## CsCl-type FeSi, +2% (110) biaxial strain
PBEsol results
mean atomic volume: 10 Å³/atom

## LiCuGa2Se4 in I-4, +0.75% uniaxial strain along [110]
vdW-DF results
mean atomic volume: 25 Å³/atom

## LiAgGeO3 in P212121
SevenNet-0 (machine-learned potential) results
mean atomic volume: 13 Å³/atom

## ordered MgSbS2Br0.5Cl0.5 in Cm
SCAN results
mean atomic volume: 23 Å³/atom

## ScInPbCl6 in P312
r2SCAN results
mean atomic volume: 32 Å³/atom

## Cs2AuSb in Cmcm
r2SCAN results
mean atomic volume: 43 Å³/atom

## Cs2GeF2Cl4 in I4/mmm, at 1 GPa
PET-MAD-S 1.6+D3(BJ) (machine-learned potential) results
mean atomic volume: 26 Å³/atom

## zinc-blende Si0.5Ge0.5, +1.2% (110) biaxial strain
MS2 results
mean atomic volume: 22 Å³/atom

## K4Cu3Ag in Pmm2
PBEsol results
mean atomic volume: 32 Å³/atom

## AgPt7Ge2 in Cm
SevenNet-0 (machine-learned potential) results
remark: doubtful: it relaxed to a cell whose proportions differ from the given one's by over 8%
mean atomic volume: 16 Å³/atom

## AuPd2Zn in I4/mmm
PET-OMAD-S (machine-learned potential) results
mean atomic volume: 15 Å³/atom

## Gd3GaC in Pm-3m
HSE03 results
mean atomic volume: 24 Å³/atom

## Rb2CdBr4 in I4/mmm
MACE-MPA-0 (machine-learned potential) results
mean atomic volume: 39 Å³/atom

## HfNb2Mo in Cmmm
r2SCAN results
mean atomic volume: 18 Å³/atom

## Au8MnCu3 in C2/m
HISS results
mean atomic volume: 16 Å³/atom

## Cr3N2 in R-3m
r2SCAN results
mean atomic volume: 10 Å³/atom

## ordered Cs0.2K0.4Rb0.4F in C2/m
PBEsol results
mean atomic volume: 22 Å³/atom

## W3Zn2CdAl6 in Fmmm
HSE06 results
mean atomic volume: 15 Å³/atom

## NbPtZn in P-6m2
PBEsol results
mean atomic volume: 15 Å³/atom

## NbCo2Cu in P4/mmm
HSE06 results
remark: doubtful: a missing or small moment may come from starting with too little spin, or none
mean atomic volume: 12 Å³/atom

## CaMg2P2 in P-3m1, uniaxial [0001] strain of -2.4%
B3PW91 results
mean atomic volume: 21 Å³/atom

## Rh3As2 in P-4m2
HSE06 results
mean atomic volume: 15 Å³/atom

## AgAl4 in R-3m, -2% uniaxial strain along [11-20]
PBEsol results
mean atomic volume: 16 Å³/atom

## ordered Ga0.5Al0.5P in R3m, -0.75% (0001) biaxial strain
GFN1-xTB (tight binding) results
mean atomic volume: 22 Å³/atom

## Cu6MgAl in Fm-3m
mBEEF results
mean atomic volume: 12 Å³/atom

## Nb4VMo in P-3m1
optB86b-vdW results
mean atomic volume: 17 Å³/atom

## Nb2Cu in I4/mcm
SevenNet-0 (machine-learned potential) results
mean atomic volume: 16 Å³/atom

## Ta3Mo5 in Cmmm
PET-MAD-S 1.6 (machine-learned potential) results
mean atomic volume: 16 Å³/atom

## TiNiCuAl in F-43m
EAM (force field) results
mean atomic volume: 14 Å³/atom

## α-As2Te3 in C2/m, +1% (001) biaxial strain
r2SCAN+D4+SOC results
mean atomic volume: 30 Å³/atom
experiment: unstrained As2Te3 (C2/m): volume 28.35 Å³/atom (300 K, diffraction)

## Zr2ZnIn in P4/mmm
r2SCAN results
mean atomic volume: 20 Å³/atom

## As3P in P-1
HSE06+D3(BJ) results
mean atomic volume: 20 Å³/atom